DFT results

With DFT (PBEsol), we obtain for SrPb<sub>2</sub>Te<sub>2</sub>Se (C2/m, #12) a formation energy from the elements of -0.88 eV atom⁻¹.
Calculations on a neutral F vacancy (VF) in F6RhY (R-3, No. 148) (32-site supercell) with r2SCAN meta-GGA yield a total magnetization of the cell of 1 μ_B and a maximum local spin moment of 0.691 μ_B.
Calculations on Co<sub>Fe</sub><sup>0</sup> (next to 4 B, 1 Co, 7 Fe and 3 Mn) in MnFe<sub>6</sub>CoB<sub>4</sub> (Cmm2, #35) (supercell of 36 atoms) with r2SCAN meta-GGA yield an average outward breathing displacement of the defect's nearest neighbours of -0.003 angstrom and a greatest distance moved by any host atom of 0.033 angstrom.
Calculations on La substituting for Sc in Sc2C (P-3m1) (1 in 18) with vdW-DF (remark: doubtful: it includes the strain energy of another functional's geometry) yield a substitution energy E<sub>sub</sub> of 1.02 eV.
With r2SCAN meta-GGA, we obtain for Zn<sub>i</sub><sup>0</sup> in MgZn<sub>3</sub>S<sub>2</sub>Se<sub>2</sub> (P3m1, #156) (supercell of 64 atoms) a greatest distance moved by any host atom of 0.274 angstrom.
With r2SCAN meta-GGA, we obtain for the (11-20) SrCaPtAl surface (R3m, #160) (10.8 Å thick layer) a vacuum work function of 3.03 eV.
Calculations on Li<sub>Pd</sub> (next to 4 Mo and 8 Pd) in MgMoPd<sub>6</sub> (P4/mmm, #123) (1 in every 24 substituted) with BEEF-vdW (remark: doubtful: it includes the strain energy of another functional's geometry) yield a substitution energy E<sub>sub</sub> of 0.07 eV.
With optB88-vdW, we obtain for Ag<sub>Au</sub> in L10 AuCu (P4/mmm, #123) (1 in every 16 substituted) a density of states N(E) averaged over approximately E<sub>F</sub> ± 0.4 eV of 0.278 states/eV per atom.
Calculations on lead zirconate (R-3, #148) with TM yield an electron band mass of 0.95 mₑ.
With DFT-LDA, we obtain for Sb<sub>Si</sub> (4-fold site) in IrNiSi<sub>4</sub> (R-3m, #166) (1 in every 16 substituted) (remark: doubtful: it includes the strain energy of another functional's geometry) a substitution energy E<sub>sub</sub> of 1.93 eV.
Calculations on Ta<sub>6</sub>Nb (R-3, #148) with HSE06 hybrid DFT yield a theoretical VBM–CBM gap of 0.00 eV.
Calculations on the (010) Co<sub>3</sub>Pt<sub>3</sub>Ni<sub>2</sub> surface (Immm, #71) (9.3 Å thick layer) with DFT-LDA yield a density of states N(E) averaged over approximately E<sub>F</sub> ± 0.2 eV of 1.466 states/eV per atom, a spin polarisation near the Fermi level of -58.94 % and a maximum local spin moment of 1.919 μ_B.
With optB88-vdW, we obtain for SrMg6AlIn (P4mm) a density of states N(E) averaged over approximately E<sub>F</sub> ± 0.4 eV of 0.421 states/eV per atom.
Calculations on a vanadium-for-niobium substitution in Cu<sub>3</sub>Nb<sub>2</sub>O<sub>8</sub> (P-1, #2) (1 in every 4 substituted) with DFT (PBEsol) (remark: not the ground state) yield a substitution energy E<sub>sub</sub> of 1.21 eV.
With HSE06+D3(BJ), we obtain for a sheet of UO2F2 (R-3m) (3 layers) a VBM depth below vacuum of 10.28 eV.
Calculations on In<sub>4</sub>AlAs<sub>3</sub>Sb<sub>2</sub> (Cm, #8) with DFT (PBEsol) yield an average volume per atom of 29.4 Å³/atom.
Calculations on V<sub>Ir</sub><sup>0</sup> in ScTiIrCo (F-43m, #216) (32-atom supercell, elemental reference states) with DFT (PBEsol) yield a formation enthalpy of 2.24 eV.
With LAK, we obtain for ScZr<sub>3</sub>N<sub>4</sub> (Pm-3m, #221) a theoretical VBM–CBM gap of 0.00 eV.
Calculations on B2 ScAl (Pm-3m) with r2SCAN meta-GGA yield a compression modulus of 82 GPa.
Calculations on the (100) surface of PtNi4Cu4 (I4/mmm) (15.2 Å film) with HSE06 hybrid DFT yield a theoretical VBM–CBM gap of 0.00 eV.
Calculations on As<sub>Ge</sub> in TaGe (P2<sub>1</sub>3, #198) (1 in every 16 substituted) with r2SCAN meta-GGA yield a density of states N(E) averaged over approximately E<sub>F</sub> ± 0.4 eV of 0.322 states/eV per atom.
With r2SCAN meta-GGA, we obtain for V<sub>Sc</sub><sup>0</sup> (site 1 of 3) in Sc<sub>3</sub>InAl<sub>4</sub>N<sub>8</sub> (Cm, #8) (32-atom supercell, elemental reference states) a formation enthalpy of 8.97 eV.
Calculations on RbSmSe<sub>2</sub> (R-3m, #166) with DFT (PBEsol) yield an a-axis length of 4.300 angstrom, a unit cell dimension c of 23.37 angstrom, a calculated density of 5.242 g/cm^3, a mean NN distance of 3.045 angstrom and a shortest interatomic distance of 2.918 angstrom. Experimentally, it has a = 4.28, c = 23.647 Å (153 K, diffraction).
With DFT (PBEsol), we obtain for CrZrTaC<sub>3</sub> (Imm2, #44) a density of states N(E) averaged over approximately E<sub>F</sub> ± 0.2 eV of 0.487 states/eV per atom, a spin polarisation near the Fermi level of 38.85 %, an arithmetic mean of the Voigt and Reuss shear moduli of 168.8 GPa, a Young's modulus (Voigt–Reuss–Hill average) of 416.8 GPa, a maximum local spin moment of 1.776 μ_B and a ν<sub>H</sub> of 0.235.